B2 PdMn in Pm-3m, (1 1 0) face, 8.7 Å film by DFT-PBEsol (remark: not the ground state) → nearest-neighbor distance averaged over all atoms 2.618 Å, slab thickness between the outermost nuclei 6.615 Å, minimum interatomic distance 2.574 Å
YNbO4 in P21 by DFT-PBE → formation enthalpy -3.09 eV/atom
YSeH in P-6m2, point defect Vac_Se^{×}, 24-atom cell, from the pure elements by DFT-PBEsol → formation energy E_f 4.20 eV
ordered Zr0.75Hf0.25O2 in Pmm2, point defect Vac_Zr^{×} (site 1 of 2), 24-atom cell by DFT-r2SCAN → calculated width of the largest electronic gap close to E_F 4.519 eV, calculated electronic gap between occupied and empty levels 0.000 eV
diaspore (HAlO2) in Pnma, (1 1 0) face, 6.9 Å film by r²SCAN+rVV10 (remark: doubtful: it includes the strain energy of another functional's geometry) → E_surf 2.62 J/m² [experimental value: HAlO2 (boehmite, Cmcm): mean surface energy 0.5 J/m² (surface enthalpy)]
MnCdSSe in R3m, point defect Cd_Mn^{×}, 32-atom cell by DFT-PBEsol → average DOS within approximately ±0.4 eV of the Fermi level 0.171 states/eV per atom, spin polarization near the Fermi level 3.48 %, net μ_spin per cell 4.885 Bohr magnetons, maximum local spin moment 4.124 Bohr magnetons
ordered Mo0.5W0.5STe in P3m1, point defect Br_S (site 3 of 4), 8.33% Br by PBE+D3(BJ) (remark: doubtful) → net μ_spin per cell 0.327 Bohr magnetons, maximum local spin moment 0.081 Bohr magnetons
BAs in P63/mmc, sheet, 4 layers by rev-vdW-DF2 (remark: doubtful) → distance between the outermost atomic planes 11.03 Å
α-CdSO4 in Pmn21, (100) surface, 13.1 Å film by PBE+D3(BJ) → ionization potential 7.33 eV
ZrPtSn in F-43m, (110) surface, 6.8 Å film by DFT-r2SCAN → nearest-neighbor distance averaged over all atoms 2.703 Å, slab thickness between the outermost nuclei 4.907 Å, minimum interatomic distance 2.626 Å
VNbTaN3 in P3m1, point defect Va_V^{×}, 24-atom cell, from the pure elements by PET-OMat-S (machine-learned potential) → formation energy E_f 3.61 eV
YTaMo4 in F-43m by DFT-PBEsol → cell volume per atom 17.8 Å³ per atom
WSnO5 in Pmc21 by DFT (LDA) → Debye temperature Θ_D from the average sound velocity 460.8 K
SnTaSe4 in P-3m1, point defect Bi_Ta, 1 in 4 by PBE+D3(BJ) → substitution energy 1.32 eV
RuY3 in Pnma, (0 1 0) face, 13.6 Å film by rev-vdW-DF2 → WF 2.95 eV
MgCdSe2 in P3m1, (11-20) surface, 4.3 Å film by DFT-PBEsol → nearest-neighbor distance averaged over all atoms 2.530 Å, slab thickness between the outermost nuclei 2.651 Å, minimum interatomic distance 2.503 Å
Ga6Te3Se2S, sheet by DFT-PBEsol → maximum zone-centre vibrational frequency of the computational cell 305.9 1/cm
Li2CaSiO4 in I-42m, (100) surface, 12.6 Å film by revPBE (remark: doubtful: it includes the strain energy of another functional's geometry) → E_surf 0.82 J/m²
ordered Na1.5Li0.5CO3 in Cm by DFT-r2SCAN (remark: doubtful: it includes the strain energy of another functional's geometry) → mixing energy relative to Na2CO3 and Li2CO3 in the C2/m structure 26.74 meV atom⁻¹
ordered Hg0.6Zn0.4Se0.2Te0.8 in R3m, (11-20) face, 6.6 Å film by r²SCAN+D4 → EA 3.86 eV
ordered In0.5Ga0.5P0.5As0.5 in P3m1 by DFT-PBE → unit cell dimension a 4.125 Å, unit cell dimension c 13.64 Å
AlN in F-43m by PBEsol+D3 → K_0 202 GPa [experimental value: AlN (wurtzite, P63mc): bulk modulus 207.9 GPa]
Al5PAs3Sb in Cm, (010) surface, 6.1 Å film by DFT-PBEsol → ionization potential 5.26 eV
ordered Hf0.5Zr0.5N in Pm, point defect Vac_N^{×} (site 1 of 6), 24-atom cell, from the pure elements by DFT-PBEsol → formation energy E_f 3.38 eV
ordered AlP0.5As0.5 in P3m1 by DFT (LDA) → calculated width of the largest electronic gap close to E_F 1.554 eV, calculated electronic gap between occupied and empty levels 1.554 eV
ordered Sc0.75Al0.25N in P2/c by PET-OMAD-S (machine-learned potential) → formation enthalpy -1.85 eV/atom
NbWS3Te in P3m1, Sb substituting for Nb, 1 in 4 by PBE+D3(BJ) (remark: doubtful) → average DOS within approximately ±0.4 eV of the Fermi level 0.361 states/eV per atom
SiO2 in I41/amd, (1 0 0) face, 5.3 Å film by HSE06@PBE → calculated minimum vertical band gap 6.147 eV [experimental value: bulk SiO2 (P42/mnm): optical gap 8.75 eV (single crystal, 290 K, optical absorption threshold)]
zinc-blende Si0.5Sn0.5 by DFT-PBEsol → unit cell dimension a 5.993 Å
orthorhombic MgGeN2 in Pna21, point defect Vac_N^{×} (site 2 of 2), 32-atom cell, from the pure elements by DFT (LDA) (remark: doubtful: it includes the strain energy of another functional's geometry) → formation energy E_f 3.96 eV
TiCs2Cl6 in Fm-3m, (1 1 1) face, 5.9 Å film by DFT-HSE06 → EA 3.83 eV
Ca5Ba2 in C2/m, (1 0 0) face, 6.6 Å film by PET-OMat-S (machine-learned potential) → E_surf 0.36 J/m²